Computed values

formula, space group, case, theory, remark, magnetic moment per atom [μB per atom], lab value
manganese zinc cobalt selenide (MnZn2CoSe4), "P-42m, #111", -, PBEsol+SOC, -, 0.9, -
intermetallic CoPd3, "P4/mmm, #123", +1% (001) biaxial strain, r2SCAN, -, 0.8, "unstrained CoPd3 (phase not stated): saturation moment per atom = 0.85 μB (extrapolated to 0 K and infinite field, magnetic induction)"
NbVIr2O8, Immm, -, LDA, -, 0.0, -
YMn2Zn, R3m, -, vdW-DF2, -, 0.0, -
lanthanum manganese germanide (LaMn2Ge2), "Fmmm, #69", -, HSE06, -, 1.7, "LaMn2Ge2 (ThCr2Si2 type, I4/mmm): saturation moment per atom = 0.6 μB (powder, 4.2 K, at 20 kOe, Faraday method)"
intermetallic Mn2FeGa, "F-43m, #216", -3% (001) biaxial strain, PBEsol, doubtful, 0.3, "unstrained Mn2FeGa (tetragonal Heusler (D0_22-type), I4/mmm): saturation moment per atom = 0.1775 μB (5 K, magnetometry)"
manganese platinum fluoride (MnPtF6), "R-3, #148", -, HSE06, -, 0.0, -
VSTe, P3m1, on the lattice of SnSTe, HSE12s, -, 0.6, -